DFT results

formula & symmetry & system & theory & remark & result & expt. \\
\hline
monoclinic C28H20N2O2S2 & P21/c & at 1.5 GPa & DD-r2SCANH & - & calculated smallest direct gap 2.626 eV & - \\
tetragonal TiPt7 & I4/mmm & -0.5% biaxial strain in the (001) plane & BEEF-vdW & - & density of states within about 0.2 eV of the Fermi level 0.971 states/eV per atom; energy relative to the unstrained cell 0.669 meV/atom; mean in-plane stress, positive in tension -1.294 GPa & - \\
tetragonal Co5Ru4 & I4/mmm & - & DFT (PBEsol) & - & net magnetic moment 0.11 μB per atom & - \\
Sn3Si3N8 & C2 & +1.5% uniaxial strain along [001], other dimensions held & DFT (r2SCAN) & doubtful & hole mass (harmonic mean over directions) 1.585 m_e & - \\
rhombohedral Ge7S6Se & R-3 & - & PET-MAD-S 1.6 (machine-learned potential) & - & shear modulus (Hill average) 29.26 GPa; Young's modulus (Hill average) 63.27 GPa; elastic constant C11 58.45 GPa; elastic constant C12 2.31 GPa; elastic constant C13 10.82 GPa; elastic constant C33 62.89 GPa & - \\
trigonal ZrMo2O8 & P-3m1 & +1% uniaxial strain along [1-100] & r2SCAN+D3(BJ) & doubtful: it relaxed to a cell whose proportions differ from the given one's by over 8% & mean electron effective mass 0.89 electron masses & - \\
tetragonal K2PbBr6 & I4/m & - & PET-OMat-S+D3(BJ) (machine-learned potential) & - & formation energy -1.34 eV per atom & - \\
monoclinic Na2AuCoO4 & Pm & at 4 GPa & DFT (PBEsol) & - & longest distance from Au to its first shell of neighbours 1.979 Å; change in volume -9.547 % & - \\
trigonal PbMnZnF6 & P312 & - & rSCAN & doubtful: it includes the strain energy of another functional's geometry & formation energy -2.72 eV per atom & - \\
triclinic Ge4Zn2O4Br3Cl & P1 & at 4 GPa & GW (G0W0@HSE06) & - & calculated band gap 3.47 eV & - \\
orthorhombic Ti6W5Al & Immm & - & SevenNet-l3i5 (machine-learned potential) & without LO-TO splitting & highest zone-center phonon frequency 314 cm⁻¹ & - \\
tetragonal Pb4GeSe5 & I4 & - & hybrid DFT (HSE06) & - & calculated band gap 1.00 eV & Pb4GeSe5 (alloy, Fm-3m): band gap = 0.35 eV (300 K) \\
cubic SnTiO3 & Pm-3m & started as Pm-3m & DFT (PBEsol) & without LO-TO splitting & highest zone-center phonon frequency 499 cm⁻¹ & SnTiO3 (R-3): highest zone-centre phonon = 706 cm⁻¹ (powder, 300 K, Raman) \\
B2 NiMn & Pm-3m & -1% uniaxial strain along [001] & DFT (PBEsol) & - & net magnetic moment 2.14 μB per atom & - \\
trigonal Ca2PbCl6 & P-31m & - & rev-vdW-DF2 & - & elastic constant C33 18.24 GPa; elastic constant C44 5.58 GPa; Poisson's ratio (Hill average) 0.286 & - \\
L12 Pt3Ag & - & - & DFT (PBEsol) & doubtful & density of states within about 0.2 eV of the Fermi level 0.915 states/eV per atom & - \\
trigonal Ba3Ca2Nb4O15 & P3m1 & - & hybrid DFT (HSE06) & - & density 5.585 g/cm³; mean distance to the nearest neighbour 2.051 Å; lattice constant a 5.708 Å; lattice constant c 11.63 Å & - \\
monoclinic YMn3Al9 & C2/m & - & SevenNet-0 (machine-learned potential) & - & lowest optical phonon at the zone centre (negative if imaginary) -63.48 cm⁻¹ & - \\
triclinic As3SeS2Cl3 & P1 & P1 order with 40% unlike pairs & DFT-LDA & - & calculated band gap 0.00 eV & - \\
ScIn3AlN5 & Imm2 & - & DFT (r2SCAN) & - & hole mass (harmonic mean over directions) 0.733 m_e; shear modulus (Hill average) 59.39 GPa; Young's modulus (Hill average) 157.8 GPa; Poisson's ratio (Hill average) 0.328; longitudinal speed of sound in a polycrystal 6.393 km/s & - \\
Mo2Co4PtGeSi4 & I4mm & - & MS1 & doubtful: it includes the strain energy of another functional's geometry & formation energy -0.24 eV per atom & - \\
orthorhombic La4Ge2SSe & Cmmm & at 1 GPa & DFT (PBEsol) & - & density of states within about 0.2 eV of the Fermi level 0.310 states/eV per atom & - \\
trigonal SrBi2O6 & P-31m & - & MACE-MPA-0+D3(BJ) (machine-learned potential) & - & volume 16.3 Å³ per atom & volume = 15.77 Å³/atom (diffraction) \\
monoclinic TaNbGaC & Pm & - & PBEsol+DMFT & - & largest lasting moment of a d shell in the paramagnet 0.042 μB; largest instantaneous moment of a d shell 1.695 μB; mass enhancement of the quasiparticles 1.043 & - \\